Simulation summary

- La4Ni8AgAuSb6 (I-42m, tetragonal): r²SCAN unit-cell edge length a 6.279 Å, c-axis lattice parameter 20.03 Å, density 8.667 g/cm3, average nearest-neighbour interatomic distance 2.670 Å
- Cr4Fe (I4/m, tetragonal): r²SCAN-L theoretical band gap E_g 0.00 eV
- ZnO (P3m1, trigonal), uniaxial strain ∥ [11-20]: +2.4%: rigid-ion Morse (force field) E_strain 2.017 meV/atom, uniaxial stress (+ tensile, − compressive) 2.259 GPa
- LaAu4Al3 (P4/mmm), on the lattice of LaAu4Ga3: PBEsol elastic stiffness constant C44 22.44 GPa, Poisson's ratio (Voigt–Reuss–Hill average) 0.384, longitudinal wave velocity of the polycrystalline aggregate 3.631 km/s, v_t (polycrystal) 1.575 km/s, Debye temperature from elastic wave velocities 196.4 K
- Ta2W3 (R-3m, rhombohedral), uniaxial strain ∥ [0001]: -1.5%: r²SCAN average Poisson strain 0.554 %
- Heusler Co2FeIn (Fm-3m, cubic): HSEsol magnetic moment per atom 1.63 μB/atom
- VZnGa (P63/mmc): PET-OMat-S (machine-learned potential) formation enthalpy -0.03 eV/atom
- ZnS (P42/mnm, tetragonal): PBEsol+D3(BJ) atomic volume 19.6 A^3/atom; vs experimental value: ZnS (P63mc): volume 19.81 Å³/atom (diffraction)
- MnFeIr2Co2In2 (P-4m2), P-4m2 order with 67% unlike pairs: vdW-DF2 D(E) averaged from about 0.4 eV below to about 0.4 eV above E_F 0.693 states/eV per atom, DOS spin polarization near E_F 1.42 %, maximum spin magnetic moment on a single atom 3.367 Bohr magnetons
- CsRhS2 (R3m, rhombohedral): r²SCAN formation enthalpy -0.89 eV/atom
- CO2 (P42/mnm, tetragonal), at 4 gigapascals: rev-vdW-DF2 elastic stiffness constant C33 44.74 GPa, elastic stiffness constant C44 18.43 GPa, Poisson's ratio (Voigt–Reuss–Hill average) 0.350; vs experimental value: CO2 (Pa-3) at ambient pressure: Poisson's ratio 0.26 (80 K)
- BaFeIrO6 (P312, trigonal), at 1.5 gigapascals: r²SCAN (remark: doubtful) elastic stiffness constant C44 37.88 GPa, maximum spin magnetic moment on a single atom 2.202 Bohr magnetons, Poisson's ratio (Voigt–Reuss–Hill average) 0.334, longitudinal wave velocity of the polycrystalline aggregate 5.093 km/s, v_t (polycrystal) 2.543 km/s, Debye temperature from elastic wave velocities 352.5 K
- CuInTe2 (I-42d, tetragonal), uniaxial strain ∥ [001]: -2.25%: r²SCAN0 theoretical lowest direct bandgap 1.840 eV; vs experimental value: unstrained CuInTe2 (chalcopyrite, I-42d): band gap 0.96 eV (300 K)
- Au6In5 (C2/m, monoclinic), uniaxial strain ∥ [100]: -1.5%: PBEsol atomic volume 20.5 A^3/atom
- Mg2ZnSb2 (Ibam, orthorhombic): vdW-DF2 D(E) averaged from about 0.2 eV below to about 0.2 eV above E_F 0.180 states/eV per atom
- orthorhombic Sb2Se3 (Pnma, orthorhombic), [001], [010] shear strain component = +3%: HSE06+D3 theoretical lowest direct bandgap 1.464 eV, hole effective mass (harmonic mean over directions) 0.677 m_0, E_strain 1.814 meV/atom, tangential stress 0.700 GPa; vs experimental value: unstrained Sb2Se3 (orthorhombic, Pnma): smallest direct gap 1.17 eV (298 K)
- PbZrO3 (Pbam): r²SCAN+rVV10 (remark: doubtful) hole effective mass (harmonic mean over directions) 0.698 m_0
- C14Cl8S2 (P21/c, monoclinic): SevenNet-l3i5+D3(BJ) (machine-learned potential) atomic volume 16.9 A^3/atom
- YPt2Ge2 (P4/nmm), at 6 GPa: PBEsol unit-cell edge length a 4.021 Å, c-axis lattice parameter 10.72 Å, density 11.96 g/cm3, average nearest-neighbour interatomic distance 2.559 Å, distance from yttrium to the closest atom in its first coordination shell 3.039 Å, longest Y bond length in the first coordination shell 3.434 Å
- ordered In0.5Ga0.5As0.5Sb0.5 (P4/mmm, tetragonal): PET-MAD-S 1.6 (machine-learned potential) elastic stiffness constant C44 10.47 GPa, Poisson's ratio (Voigt–Reuss–Hill average) 0.323, longitudinal wave velocity of the polycrystalline aggregate 3.683 km/s, v_t (polycrystal) 1.883 km/s, Debye temperature from elastic wave velocities 219.0 K
- AgZn2GaS4 (Aem2, orthorhombic): HSE06 formation enthalpy -0.75 eV/atom
- Ag3Ni (P4/mmm, tetragonal): vdW-DF-cx D(E) averaged from about 0.2 eV below to about 0.2 eV above E_F 0.612 states/eV per atom, mean carrier speed at the Fermi energy 4.940 10⁵ m/s
- Fe6CN2 (P-31m, trigonal), at 5 gigapascals: PBEsol atomic volume 8.9 A^3/atom
- CaSn2S3 (P-3m1, trigonal): LDA formation enthalpy -1.09 eV/atom